crystal	space group	system	measured	method	remark	result
bcc vanadium	-	-	plasma energy 5.29 eV (from infrared Drude fit, optical)	PBEsol	-	near-Fermi-level density of states (DOS, window half-width ≈ 0.2 eV) 1.732 states/eV per atom; mean Fermi velocity ⟨v_F⟩ 4.037 10⁵ m/s; ħω_p (directional average) 8.316 eV; product of resistivity and electron mean free path, averaged over directions 3.405 10⁻¹⁶ Ω m²
CSi₅N₈	No. 166	-	-	MACE-MPA-0 (machine-learned potential)	-	Voigt–Reuss–Hill shear modulus 166.5 GPa; modulus of elasticity (Hill average) 420.4 GPa; elastic modulus C11 623.8 GPa; elastic modulus C12 153.9 GPa; elastic modulus C13 106.5 GPa; elastic modulus C33 671.8 GPa
rhombohedral perovskite cesium germanium chloride	-	uniaxial strain ε = -0.75% along [11̄00]	-	SevenNet-l3i5 (machine-learned potential)	-	total energy per atom referenced to zero strain 0.085 meV/atom; σ_uniaxial (tensile > 0) -0.108 GPa
Na3PO4	I-42m	on the lattice of Na3VO4	-	PBE	-	min. optical phonon freq. at Γ (imag. as negative) 139.7 1/cm
Pt₂OTe	-	two-dimensional structure	-	PBEsol	-	near-Fermi-level density of states (DOS, window half-width ≈ 0.2 eV) 0.807 states/eV per atom
Zn₄MnS₅	No. 186	-	-	SevenNet-0 (machine-learned potential)	without LO-TO splitting	top zone-centre optical mode 299 1/cm
V3C2F	P-4m2	+2.4% biaxial strain in the (001) plane	-	PBE+U	-	magnetic moment per atom 1.0 μ_B/atom
lanthanum lutetium oxide	No. 156	(0001) in-plane biaxial strain of +0.8%	-	MACE-MPA-0 (machine-learned potential)	-	mean atomic volume 15 Å³/atom
iron monophosphide	No. 194	-	FeP (orthorhombic, Pnma): density 6.07 g/cm³	PBEsol	-	volumetric mass density 6.247 g/cm3; average nearest-neighbour interatomic distance 2.262 angstrom; a 3.271 angstrom; cell length c 4.979 angstrom; average P-site bond length (6 nearest neighbors) 2.262 angstrom
β-quartz germanium dioxide	No. 180	-	GeO2 (rutile, P42/mnm): highest zone-centre phonon 870 cm⁻¹ (single crystal, nonpolarized backscattering Raman)	PET-OMat-S (machine-learned potential)	without LO-TO splitting	top zone-centre optical mode 978 1/cm
BaFe2PAs	I4mm	+3% biaxial strain in the (110) plane	-	PBEsol	-	computed band gap E_g 0.0 eV
SnFeAs₂O₈	No. 12	-	-	PBE+U	-	largest atomic spin magnetic moment 3.750 μ_B